r²SCAN+D3(BJ) run on ScSe3Si [P-31m, no. 162], lattice fixed to that of ScSiTe3 finished: calculated electronic band gap = 1.64 eV
r²SCAN+D3(BJ) run on TiRe2S4Se2 [P3m1], at 1 GPa finished: mean atomic volume = 19.5 Å3/atom
HSE run on Ge2Hf2Mo [P4/mbm, no. 127] finished: mean atomic volume = 17.3 Å3/atom
PET-OMat-S+D3(BJ) (machine-learned potential) run on Hf2S7SeZr2 [P3m1, no. 156] finished: mean atomic volume = 22.0 Å3/atom
PBEsol+DMFT run on Fe2Mn3Pd4 [C2/m, no. 12] (remark: not the ground state) finished: largest persistent d-electron local moment in the paramagnet = 3.794 μB, largest instantaneous d-shell moment m_inst = 3.902 μB
DD-r²SCANH run on Be2CuScTe4 [I-42m], on the lattice of Be2CuGaTe4 finished: calculated electronic band gap = 1.97 eV
PET-OMat-S (machine-learned potential) run on Lu3Pb7 [Cmmm, no. 65] finished: mean atomic volume = 28.4 Å3/atom
TM run on ordered Mg0.5Hg0.5Se [I-42d, no. 122] finished: formation energy from the elements = -0.68 eV/atom
DFT-LDA run on Cu5Ir3Ti8 [P4mm, no. 99] finished: DOS near E_F (about ±0.4 eV) = 0.913 states/eV per atom
mBJ run on As2Mg2PPb2Sb [P1, no. 1] finished: calculated electronic band gap = 0.40 eV
r²SCAN run on AlGaO7Zn4 [P6_3/mmc, no. 194] finished: mean atomic volume = 11.0 Å3/atom
r²SCAN run on Ag3Br5K2 [C2/m, no. 12] finished: electron effective mass m* = 0.32 m_0
DFT-LDA run on β-Zr [Im-3m] finished: DOS near E_F (about ±0.2 eV) = 1.817 states/eV per atom, ⟨v_F⟩ = 4.074 10⁵ m/s
DFT-LDA run on HfMoSi4Ta2 [Pmmm, no. 47] finished: DOS near E_F (about ±0.2 eV) = 0.489 states/eV per atom
GGA-PBEsol run on BiFe2LaO6 [Pmn2_1, no. 31] (remark: doubtful) finished: formation energy from the elements = -1.89 eV/atom
optB88-vdW run on Fe6GaSn [P-6m2, no. 187] finished: DOS near E_F (about ±0.2 eV) = 0.595 states/eV per atom, degree of spin polarisation around E_F = -21.00 %, largest local magnetic moment (spin contribution) = 2.294 μB
r²SCAN run on Bi6O12Os [R-3, no. 148], at 8 gigapascals finished: cell parameter a = 10.08 Å, c = 9.154 Å, D_calc = 10.13 g/cm³, avg. NN distance r_NN = 2.089 Å, shortest Os nearest-neighbour distance = 1.933 Å, first-shell Os bond distance (max.) = 1.933 Å
HSE run on CdZnO2 [P3m1], -1% uniaxial strain along [1-100] finished: calculated electronic band gap = 1.27 eV
SevenNet-l3i5 (machine-learned potential) run on MgSe4Te2Zn5 [P31m, no. 157] finished: formation energy from the elements = -0.70 eV/atom
r²SCAN+D3(BJ) run on C4H12Br4FeP [F-43m, no. 216], at 1 gigapascals finished: mean atomic volume = 13.8 Å3/atom
r²SCAN run on rock-salt CTa [Fm-3m, no. 225], -1.6% isotropic strain within the (001) plane finished: DOS near E_F (about ±0.2 eV) = 0.288 states/eV per atom, ⟨v_F⟩ = 10.34 10⁵ m/s, total energy per atom referenced to zero strain = 16.53 meV per atom, mean in-plane normal stress in the tension-positive convention = -15.40 GPa
r²SCAN run on zinc-blende HfN finished: shear sound speed (polycrystalline) = 2.914 km s⁻¹, Debye temperature from elastic constants = 396.2 K [measured: HfN (B1, Fm-3m): Debye temperature 421 K (calorimetric, computed per mole of metal atoms only, low-temperature specific heat)]
v2-sregTM run on montroydite (HgO) [Pnma] finished: electron effective mass m* = 1.23 m_0
HISS run on PuSi [Fm-3m] (remark: not the ground state) finished: net spin moment = 2.86 Bohr magnetons per atom [measured: PuSi (Pnma): saturation moment per atom 0.165 μB (saturation magnetisation)]
GGA-PBEsol run on BaLi4Sb2 [R-3m, no. 166] finished: mean atomic volume = 24.1 Å3/atom
PET-OMat-S (machine-learned potential) run on Ni2RhRu7 [P3m1, no. 156] finished: incompressibility = 266 GPa
r²SCAN run on Co8Ta2TiW [P-4m2, no. 115] (remark: doubtful: two programs disagree under PBEsol) finished: optical reflectivity at a wavelength of 589 nm = 59.03 %, k (589 nm) = 3.701, k (193 nm) = 2.344
r²SCAN run on S2Sb2Se [Immm, no. 71] finished: formation energy from the elements = -0.20 eV/atom
MACE-MPA-0+D3(BJ) (machine-learned potential) run on CaLa2O6Zr [R3, no. 146] finished: incompressibility = 110 GPa
r²SCAN run on Bi2CoHf4Zr2 [Amm2, no. 38] finished: DOS near E_F (about ±0.2 eV) = 0.633 states/eV per atom
GGA-PBEsol run on Ca5Ga2N4 [Cmce, no. 64] finished: mean atomic volume = 17.1 Å3/atom
PBEsol+SOC run on AsFeO6Sr2 [I4/m, no. 87], spins antiparallel between neighbouring (001) planes finished: largest local magnetic moment (spin contribution) = 3.794 μB, maximum absolute site-resolved orbital moment m_orb = 0.021 μB, energy relative to the ferromagnetically initialized state = -144.0 meV per Fe atom